DFT results

ErZnAsSe (P4/nmm) by r²SCAN => mean atomic volume 24 A^3/atom
Tb₂Ir₃Ga (R3̄m, rhombohedral) by r²SCAN => mean atomic volume 18 A^3/atom
Ti₃Si (Cmcm, orthorhombic) by r²SCAN => mean atomic volume 16 A^3/atom
LiPrP (P4/nmm, tetragonal) by r2SCAN+rVV10 => mean atomic volume 20 A^3/atom
La₄Ru (I4₁/amd, tetragonal) by r²SCAN => mean atomic volume 35 A^3/atom
AlB₁₅As₈P₈ (C2, monoclinic) by r2SCANh => mean atomic volume 13 A^3/atom
ordered Ba₀.₅Sr₀.₅O₂ (C2/m, monoclinic) by r²SCAN => mean atomic volume 16 A^3/atom
ordered AgGa₀.₅Al₀.₅O₂ (P3̄m1, trigonal) by r²SCAN => mean atomic volume 11 A^3/atom
Ti₁₆Ge₂₄Si₈F (P1, triclinic), spin polarisation off by r²SCAN => mean atomic volume 15 A^3/atom
Sc₃C₂ (R3̄m, rhombohedral) by r2SCAN+rVV10 => mean atomic volume 17 A^3/atom
Ca2Rh3Sb (R-3m) by r²SCAN => mean atomic volume 19 A^3/atom
Y₃PTe₃ (P2₁/m, monoclinic) by r2SCAN+rVV10 => mean atomic volume 30 A^3/atom
Cu₈Ga (I4/mmm, tetragonal) by r²SCAN => mean atomic volume 12 A^3/atom
La8In23 (P4/mmm), no spin by r²SCAN => mean atomic volume 28 A^3/atom
Ag₈Cd₁₅Al₈ReO₃₂ (P1, triclinic) by r²SCAN => mean atomic volume 14 A^3/atom
Mg₂₄Al₁₅AsN₃₂ (P1, triclinic), spin polarisation off by r2SCANh => mean atomic volume 11 A^3/atom
2H-AgInO₂ (P6₃/mmc, hexagonal) by r²SCAN => mean atomic volume 15 A^3/atom; vs measured: AgInO2 (R-3m): volume 14.63 Å³/atom (diffraction)
KPtIn₃ (Pnma, orthorhombic) by r2SCAN+rVV10 => mean atomic volume 25 A^3/atom
MnCoAl2 (I4/mmm) by PBEsol => mean atomic volume 12 A^3/atom
DyZnGa (P6₃/mmc, hexagonal) by r²SCAN => mean atomic volume 20 A^3/atom
CrSi2-type TaGe₂ by r²SCAN => mean atomic volume 16 A^3/atom; vs measured: volume 15.79 Å³/atom (diffraction)
ordered Mg₁.₈₇₅Cd₀.₁₂₅GaPN₄ (P1, triclinic) by r2SCANh => mean atomic volume 11 A^3/atom
Sn₃SbTe₆ (P2₁/m, monoclinic) by r2SCAN+rVV10 => mean atomic volume 33 A^3/atom
ThB₄O₈ (C2/c, monoclinic) by HSE06 => mean atomic volume 9 A^3/atom